Calculated properties

monoclinic Ti2ClF5 (No. 8) was studied in r2SCAN+U, where its largest atomic magnetic moment equals 0.71 μ_B, its saturation magnetisation μ_0M_s equals 0.00 T and its magnetic energy difference ΔE = E_other − E_FM (lowest-energy other order) equals -4 meV per magnetic atom.
Within r2SCAN+U+rVV10, monoclinic Tl2Ti2BrCl5 (No. 5) is found to have a largest atomic magnetic moment of 1.48 μ_B, a saturation magnetisation μ_0M_s of 0.00 T and a magnetic energy difference ΔE = E_other − E_FM (lowest-energy other order) of -116 meV per magnetic atom.
Within r2SCAN, orthorhombic LiO3 (lithium ozonide) (No. 36) is found to have a largest atomic magnetic moment of 0.29 μ_B, a saturation magnetisation μ_0M_s of 0.00 T and a magnetic energy difference ΔE = E_other − E_FM (lowest-energy other order) of -16 meV per magnetic atom.
Within r2SCAN, rutile-type PdF2 (P42/mnm) is found to have a largest atomic magnetic moment of 1.33 μ_B, a saturation magnetisation μ_0M_s of 0.00 T and a magnetic energy difference ΔE = E_other − E_FM (lowest-energy other order) of -121 meV per magnetic atom.
Within PBE+U, tetragonal ZnCo4O5 (No. 82) is found to have a largest atomic magnetic moment of 2.41 μ_B, a saturation magnetisation μ_0M_s of 0.00 T and a magnetic energy difference ΔE = E_other − E_FM (lowest-energy other order) of -74 meV per magnetic atom.
CsKCo2O5 (R-3m) was studied in r2SCAN, where its largest atomic magnetic moment equals 2.61 μ_B, its saturation magnetisation μ_0M_s equals 0.00 T and its magnetic energy difference ΔE = E_other − E_FM (lowest-energy other order) equals -497 meV per magnetic atom.
Within r2SCAN+U, monoclinic MgFe4TiO8 (No. 12) is found to have a largest atomic magnetic moment of 3.76 μ_B, a saturation magnetisation μ_0M_s of 0.15 T and a magnetic energy difference ΔE = E_other − E_FM (lowest-energy other order) of -114 meV per magnetic atom.
tetragonal LiFeO2 (lithium iron(III) oxide) (No. 96) was studied in r2SCAN+U, where its largest atomic magnetic moment equals 3.71 μ_B, its saturation magnetisation μ_0M_s equals 0.00 T and its magnetic energy difference ΔE = E_other − E_FM (lowest-energy other order) equals -262 meV per magnetic atom. Measurements on LiFeO2 (tetragonal, I41/amd) find an ordered moment of 4.5 μB (for Fe, 77 K).
Within r2SCAN, monoclinic Na5Mn6Sb4As2 (No. 8) is found to have a largest atomic magnetic moment of 4.08 μ_B, a saturation magnetisation μ_0M_s of 0.00 T, a modulus of the electron spin polarization P(E_F) of 0.0 % and a magnetic energy difference ΔE = E_other − E_FM (lowest-energy other order) of -278 meV per magnetic atom.
Within r2SCAN, rhombohedral Ba2CrRuO6 (No. 166) is found to have a largest atomic magnetic moment of 2.17 μ_B, a saturation magnetisation μ_0M_s of 0.00 T and a magnetic energy difference ΔE = E_other − E_FM (lowest-energy other order) of -340 meV per magnetic atom.
Within r2SCAN, hexagonal NaLa2Cu3P3 (No. 194) is found to have a largest atomic magnetic moment of 0.10 μ_B, a saturation magnetisation μ_0M_s of 0.05 T and a modulus of the electron spin polarization P(E_F) of 15 %.
Within r2SCAN+rVV10, rhombohedral LiCrVTe3 (No. 148) is found to have a largest atomic magnetic moment of 3.34 μ_B, a saturation magnetisation μ_0M_s of 0.51 T and a magnetic energy difference ΔE = E_other − E_FM (lowest-energy other order) of 3 meV per magnetic atom.
cubic CsAg2FeF6 (No. 216) was studied in r2SCAN+U, where its largest atomic magnetic moment equals 4.06 μ_B, its saturation magnetisation μ_0M_s equals 0.00 T and its magnetic energy difference ΔE = E_other − E_FM (lowest-energy other order) equals -7 meV per magnetic atom.
hexagonal BaZnIn (No. 194) was studied in r2SCAN, where its largest atomic magnetic moment equals 0.09 μ_B, its saturation magnetisation μ_0M_s equals 0.07 T, its modulus of the electron spin polarization P(E_F) equals 27 % and its magnetic energy difference ΔE = E_other − E_FM (lowest-energy other order) equals 25 meV per magnetic atom.
tetragonal GdBi2O4F (No. 119) was studied in r2SCAN, where its largest atomic magnetic moment equals 6.88 μ_B, its saturation magnetisation μ_0M_s equals 0.00 T and its magnetic energy difference ΔE = E_other − E_FM (lowest-energy other order) equals -1 meV per magnetic atom.
Within PBE, tetragonal GdIr6SnB2 (No. 123) is found to have a largest atomic magnetic moment of 6.94 μ_B, a saturation magnetisation μ_0M_s of 0.00 T, a modulus of the electron spin polarization P(E_F) of 0.0 % and a magnetic energy difference ΔE = E_other − E_FM (lowest-energy other order) of -1 meV per magnetic atom.
monoclinic SrEuNI (No. 12) was studied in r2SCAN, where its largest atomic magnetic moment equals 6.68 μ_B, its saturation magnetisation μ_0M_s equals 0.78 T, its modulus of the electron spin polarization P(E_F) equals 100 % and its magnetic energy difference ΔE = E_other − E_FM (lowest-energy other order) equals 2 meV per magnetic atom.
Within r2SCAN+rVV10, rhombohedral MnBr3 (manganese tribromide) (No. 146) is found to have a largest atomic magnetic moment of 4.35 μ_B, a saturation magnetisation μ_0M_s of 0.43 T and a magnetic energy difference ΔE = E_other − E_FM (lowest-energy other order) of 12 meV per magnetic atom.
orthorhombic MnO2 (manganese dioxide) (No. 61) was studied in r2SCAN, where its largest atomic magnetic moment equals 2.38 μ_B, its saturation magnetisation μ_0M_s equals 0.00 T and its magnetic energy difference ΔE = E_other − E_FM (lowest-energy other order) equals -50 meV per magnetic atom. As measured, MnO2 (P42/mnm) has an ordered moment of 2.34 μB (for Mn).
tetragonal Co3Ga2Al (No. 123) was studied in r2SCAN, where its largest atomic magnetic moment equals 0.77 μ_B, its saturation magnetisation μ_0M_s equals 0.00 T, its modulus of the electron spin polarization P(E_F) equals 0.0 % and its magnetic energy difference ΔE = E_other − E_FM (lowest-energy other order) equals -30 meV per magnetic atom.
orthorhombic MnPtO4 (No. 43) was studied in r2SCAN, where its largest atomic magnetic moment equals 2.43 μ_B, its saturation magnetisation μ_0M_s equals 0.00 T and its magnetic energy difference ΔE = E_other − E_FM (lowest-energy other order) equals -19.4 meV per magnetic atom.
Within r2SCAN+U, cubic Eu2CrTaO6 (No. 225) is found to have a largest atomic magnetic moment of 6.79 μ_B, a saturation magnetisation μ_0M_s of 1.05 T, a modulus of the electron spin polarization P(E_F) of 100 % and a magnetic energy difference ΔE = E_other − E_FM (lowest-energy other order) of -47 meV per magnetic atom.
orthorhombic NbFeSi (No. 62) was studied in r2SCAN, where its largest atomic magnetic moment equals 2.35 μ_B, its saturation magnetisation μ_0M_s equals 0.00 T, its modulus of the electron spin polarization P(E_F) equals 0.0 % and its magnetic energy difference ΔE = E_other − E_FM (lowest-energy other order) equals -66 meV per magnetic atom.
Within r2SCAN+rVV10, hexagonal Mn2PdTe3 (No. 187) is found to have a largest atomic magnetic moment of 4.36 μ_B, a saturation magnetisation μ_0M_s of 0.00 T, a modulus of the electron spin polarization P(E_F) of 0.0 % and a magnetic energy difference ΔE = E_other − E_FM (lowest-energy other order) of -114 meV per magnetic atom.
tetragonal Ba2CrO2(CO3) (No. 113) was studied in r2SCAN+U+rVV10, where its largest atomic magnetic moment equals 2.92 μ_B, its saturation magnetisation μ_0M_s equals 0.00 T and its magnetic energy difference ΔE = E_other − E_FM (lowest-energy other order) equals -105 meV per magnetic atom.
Within r2SCAN, monoclinic Ni5O8 (No. 12) is found to have a largest atomic magnetic moment of 1.50 μ_B, a saturation magnetisation μ_0M_s of 0.00 T and a magnetic energy difference ΔE = E_other − E_FM (lowest-energy other order) of -28 meV per magnetic atom.
Within PBE, triclinic Mn2F5 (No. 2) is found to have a largest atomic magnetic moment of 3.83 μ_B, a saturation magnetisation μ_0M_s of 0.00 T and a magnetic energy difference ΔE = E_other − E_FM (lowest-energy other order) of -16 meV per magnetic atom.
Within r2SCAN+U, rhombohedral MnReCl6 (No. 148) is found to have a largest atomic magnetic moment of 4.46 μ_B, a saturation magnetisation μ_0M_s of 0.13 T and a magnetic energy difference ΔE = E_other − E_FM (lowest-energy other order) of -70 meV per magnetic atom.
orthorhombic EuMgAg (No. 62) was studied in PBE, where its largest atomic magnetic moment equals 6.83 μ_B, its saturation magnetisation μ_0M_s equals 0.00 T, its modulus of the electron spin polarization P(E_F) equals 0.0 % and its magnetic energy difference ΔE = E_other − E_FM (lowest-energy other order) equals -3 meV per magnetic atom.
Within PBE, CrVO4 (I41md) is found to have a largest atomic magnetic moment of 2.04 μ_B, a saturation magnetisation μ_0M_s of 0.59 T, a modulus of the electron spin polarization P(E_F) of 99 % and a magnetic energy difference ΔE = E_other − E_FM (lowest-energy other order) of 18 meV per magnetic atom. When CrVO4 (Cmcm) is measured, the ordered moment is 2.1 μB (for Cr, 4.2 K).
Within r2SCAN, hexagonal CeIr3B2 (No. 191) is found to have a largest atomic magnetic moment of 0.86 μ_B, a saturation magnetisation μ_0M_s of 0.12 T, a modulus of the electron spin polarization P(E_F) of 14 % and a magnetic energy difference ΔE = E_other − E_FM (lowest-energy other order) of 3 meV per magnetic atom.
Within r2SCAN, monoclinic Li2FePdO4 (No. 10) is found to have a largest atomic magnetic moment of 3.92 μ_B, a saturation magnetisation μ_0M_s of 0.00 T and a magnetic energy difference ΔE = E_other − E_FM (lowest-energy other order) of -4.1 meV per magnetic atom.